{"compound": "NaLiHSiB3O8", "space_group": "P21/c", "method": "GGA-PBE", "calculated direct band gap [eV]": 5.24}
{"compound": "Ba8Sn4S15", "space_group": "Pca2_1", "method": "PBE+D3", "cell volume per atom [Å3/atom]": 28}
{"compound": "rutile-type chromium(IV) oxide", "method": "SCAN", "spin moment of chromium [μB]": 1.81}
{"compound": "CsGeB3O7", "space_group": "Pna21", "method": "SCAN", "cell volume per atom [Å3/atom]": 14, "experiment": "volume = 13.69 Å³/atom (293 K, diffraction)"}
{"compound": "NbAu2", "space_group": "P6/mmm", "method": "PET-OMat (a learned potential that was trained on PBE), at its own relaxed structure and not DFT's", "cell volume per atom [Å3/atom]": 17, "experiment": "volume = 16.89 Å³/atom (diffraction)"}
{"compound": "Mg7Si4O14(OH)2", "space_group": "C2", "method": "r²SCAN", "cell volume per atom [Å3/atom]": 9, "experiment": "Mg7Si4O14(OH)2 (Pmma): volume = 9.28 Å³/atom (diffraction)"}
{"compound": "Pr2Te4O11", "space_group": "C2/c", "system": "on the r2SCAN structure", "method": "r2SCANh", "remark": "4f levels left out", "calculated electronic band gap [eV]": 4.6}
{"compound": "YCo3B2", "space_group": "P6/mmm", "method": "vdW-DF3-opt2", "cell volume per atom [Å3/atom]": 11, "experiment": "volume = 11.11 Å³/atom (diffraction)"}